DFT results

Q: What does r²SCAN give for the (001) surface plane of Mn₃FeCo₄Bi₂ [I4/mmm, no. 139] (slab: large)?
A: The r²SCAN adsorption energy of H is 0.36 eV, the adsorption energy of CO calculated with the r²SCAN functional is -0.61 eV and the ΔE(H*) − ΔE(CO*) computed with r2SCAN is 0.97 eV.

Q: What does PBEsol give for Mg2VRh4Al [Fd-3m]?
A: The density is 8.15 g/cm^3, the decomposition energy ΔE_d (compound minus competing phases) is 27 meV/atom and the Fermi-level density of states is 0.32 per eV per atom.

Q: What does the study of doping limits (r2SCAN+rVV10, against HSE06's band edges) give for Rb8PbBr7 [P-43m]?
A: The p-type dopability limit above the valence band edge is -0.06 eV and the n-type Fermi-level pinning position below the conduction band edge is -0.30 eV.

Q: What does a hybrid's calculation of manganese's light (HSE06 ΔSCF on r2SCAN+U's structure, scaled to measurement) give for MgBe₂(PO₄)₂ [P-3, no. 147]?
A: The emission energy E_em of Mn²⁺ is 2.17 eV.

Task: estimate the HSE06 result for LiBiCuSbS₄ [Pmn2₁, no. 31].
Answer: calculated energy gap 1.61 eV

Q: What does r2SCAN+rVV10 give for rocksalt YTe?
A: The volume per atom is 28.9 Å3/atom.
Measurements on it find a volume of 28.57 Å³/atom (diffraction).

Task: estimate the r²SCAN result for LiMgScNb₆O₁₁ [P3m1, no. 156].
Answer: heat of formation -2.72 eV per atom

Q: What does r²SCAN give for the (10-10) surface plane of Gd₅Rh₁₁ [P3m1, no. 156]?
A: The E_surf is 1.74 J m-2.

Q: What does r²SCAN give for the (120) surface of orthorhombic CaVO3 [Pnma]?
A: The E_surf is 1.02 J m-2.

Task: estimate the r²SCAN result for NiPd₃Hg₄ [P4/mmm, no. 123].
Answer: density 14.46 g/cm^3, decomposition energy ΔE_d (compound minus competing phases) 86 meV/atom, cohesive energy per atom 2.44 eV per atom and Fermi-level density of states 0.30 per eV per atom

Task: estimate the r2SCAN+rVV10 result for RbLi2Bi3Te3S3 [C2/m].
Answer: density 5.49 g/cm^3 and cohesive energy per atom 3.10 eV per atom

Q: What does r2SCAN+U give for YCu₃Ti₄O₁₂ [Im-3, no. 204]?
A: The density is 5.39 g/cm^3, the decomposition energy ΔE_d (compound minus competing phases) is 35 meV/atom and the Fermi-level density of states is 0.29 per eV per atom.

Task: estimate the r²SCAN result for a neutral Al vacancy in WAlB [I41/amd].
Answer: vacancy-induced Δμ_tot 0.00 μB

Task: estimate the r2SCAN+rVV10 result for KLaCo₃Ge₃ [P4/nmm, no. 129] (spin-unpolarized).
Answer: density 5.76 g/cm^3, cohesive energy per atom 4.36 eV per atom and Fermi-level density of states 0.625 per eV per atom

Task: estimate the r2SCAN+rVV10 result for CaAg2Cd10 [Fmmm].
Answer: volume per atom 21.3 Å3/atom

Task: estimate the r²SCAN result for the (10-11) surface plane of KYTe₂ [R-3m, no. 166].
Answer: E_surf 0.44 J m-2